Formula  Symmetry  Case  Method  Remark  Result  measured
Hf2CrIn  P4/mmm  +1.6% uniaxial strain along [100]  DFT (r2SCAN)  -  volume per atom 19 Å^3/atom  -
AlSc₅YN₇  R3m  -  r2SCAN+D3(BJ)  -  harmonic mean of the directional hole effective masses 0.406 m₀  -
ordered Mg₁.₅Zn₀.₅TiO₄  R3̄m  -  SevenNet-l3i5 (machine-learned potential)  -  volume per atom 11 Å^3/atom  -
GaCdCuS₃  Cm  -3% biaxial strain in the (001) plane  DFT-PBEsol  -  lowest zone-centre optic mode frequency (negative when imaginary) 53.17 cm^-1  -
Al6P5As  C222  -  DFT (LDA)  -  harmonic mean of the directional hole effective masses 0.317 m₀  -
AuMg₂As  Fm3̄m  -  DFT-PBEsol  -  polycrystalline P-wave velocity 4.095 km s⁻¹; transverse elastic wave velocity in the polycrystal 2.172 km s⁻¹; θD from elastic constants 274.2 K  -
InCu₂O₄  I4₁/a  -  optB88-vdW  doubtful: it includes the strain energy of another functional's geometry  E_f -1.1 eV/atom  -
KBSiS₄  I4̄  -  TASK  -  effective mass of electrons 1.06 m₀  -
NiPtY  Imma  -  MACE-MPA-0 (machine-learned potential)  -  bulk modulus B 133 GPa  -
Ag₃Sc₂  I4/mmm  -  DFT (r2SCAN)  -  ρλ product along [001] 13.09 10⁻¹⁶ Ω m²  -
Ru₅Ti  P6̄2m  -  PET-OMAD-S (machine-learned potential)  -  E_f -0.1 eV/atom  -
Hg₂GeTe₄  I4̄2m  -  rev-vdW-DF2  -  c33 31.09 GPa; c44 16.60 GPa; Voigt-Reuss-Hill Poisson ratio ν_VRH 0.314; polycrystalline P-wave velocity 2.427 km s⁻¹; transverse elastic wave velocity in the polycrystal 1.263 km s⁻¹; θD from elastic constants 127.9 K  -
Be4Te3Se  Amm2  +3% biaxial strain in the (010) plane  hybrid DFT (HSE06)  -  calculated band-gap energy 2.3 eV  -
PdPt₆Ti  P4/mmm  -  EAM (force field)  -  Voigt–Reuss–Hill shear modulus 56.11 GPa; E_VRH 156.7 GPa; c11 338.0 GPa; c12 194.0 GPa; c13 227.0 GPa; c33 301.8 GPa  -
Au₅Ta  Amm2  -  DFT (r2SCAN)  -  volume per atom 17 Å^3/atom  -
alumina  Cmc2₁  +1% biaxial strain in the (001) plane  PET-OMat-S (machine-learned potential)  -  strain energy per atom 2.264 meV/atom; direction-averaged in-plane stress σip (positive for tension) 2.550 GPa  -
IrPS  Pmn2₁  -  PET-OMat-S+D3(BJ) (machine-learned potential)  -  volume per atom 15 Å^3/atom  -
Mg3ZnSe2Te2  C2  -  DFT (r2SCAN)  -  harmonic mean of the directional hole effective masses 0.540 m₀; highest Γ-point phonon frequency of the simulation cell 295.2 cm^-1; energy of mixing ΔE_mix (reference states: Zn₂SeTe and Mg₂SeTe, both in space group I4̄2d) 10.17 meV/atom  -
N₂SeS₂O₂  C2/c  at 1 GPa  HSE06+D3(BJ)  -  calculated minimum vertical band gap 2.401 eV  -
Zn₂CsBO₃Cl₂  R32  -1.5% biaxial strain in the (0001) plane, other dimensions held  GW (G0W0 from HSE06)  -  calculated band-gap energy 6.8 eV  -
β-molybdenum trioxide  P2₁/c  -  DFT-PBEsol  -  volume per atom 13 Å^3/atom  MoO3 (Pnma): volume = 12.68 Å³/atom (diffraction)
L10 VIr  P4/mmm  -  AM05  -  near-Fermi-level density of states (DOS, window half-width ≈ 0.2 eV) 1.076 states/eV per atom; ⟨vF⟩ 4.534 10⁵ m/s  -
gallium niobate  C2/m  +4.5% biaxial strain in the (010) plane, other dimensions held  DFT (r2SCAN)  -  strain energy per atom 56.33 meV/atom; direction-averaged in-plane stress σip (positive for tension) 13.90 GPa  -
PtAuScMg  P4mm  on the lattice of MgScIrPt  DFT-PBEsol  -  ρλ perpendicular to the c-axis 9.912 10⁻¹⁶ Ω m²; ρλ product along [001] 8.009 10⁻¹⁶ Ω m²  -
Bi₂La₂O₄SeS  Pm  -  DFT-PBEsol  -  calculated band-gap energy 2.3 eV  -
MgZrO3  Imma  -  MACE-MPA-0 (machine-learned potential)  -  volume per atom 12 Å^3/atom  -
CoMoZrHf  P4mm  on the lattice of HfZrMoRh  MACE-MPA-0 (machine-learned potential)  without LO-TO splitting  highest-frequency Γ mode without LO–TO splitting 187 cm^-1  -
AgAuICl  Cm  -  GW (G0W0 from HSE06)  -  calculated minimum vertical band gap 4.021 eV  -
Pt₃IrCa₂  R3̄m  -  optB88-vdW  -  c33 263.6 GPa; c44 57.66 GPa; Voigt-Reuss-Hill Poisson ratio ν_VRH 0.301; polycrystalline P-wave velocity 4.283 km s⁻¹; transverse elastic wave velocity in the polycrystal 2.283 km s⁻¹; θD from elastic constants 285.4 K  -
InBa₂O₃Br  P4/nmm  +2% biaxial strain in the (001) plane, other dimensions held  DFT (r2SCAN)  -  static εr 28  -
RbLiCdO2  P3m1  -  r2SCAN+D4  -  calculated band-gap energy 1.8 eV  -
HfZrMoRh  P4mm  -  optB88-vdW  -  calculated band-gap energy 0.0 eV  -